Calculated properties

Task: estimate the SCAN+rVV10 result for a neutral O interstitial defect (O$_\text{i}$) in Pb$_{4}$SnS$_{4}$Se in C2/m (30-atom host supercell, chemical potentials taken from the elemental phases) (remark: doubtful: it includes the strain energy of another functional's geometry).
Answer: formation energy -0.7 eV

Task: estimate the PBEsol result for CoPTe in Pbca.
Answer: θ$_{D}$ from elastic constants 474.4 K

Q: What does r2SCAN give for trirutile-type nickel(II) antimonate?
A: The magnetization M is 0.2 μ_B/atom.

Q: What does M06-2X give for a Ge dopant on a C site (GeC) in 3R β-CuCNS in R3m (1 of 13 replaced) (remark: doubtful)?
A: The calculated width of the largest electronic gap close to E$_{F}$ is 4.082 eV.
Experiment gives undoped CuCNS (beta, hexagonal (rhombohedral), R3m) a band gap of 3.6 eV (powder, UV-visible absorption).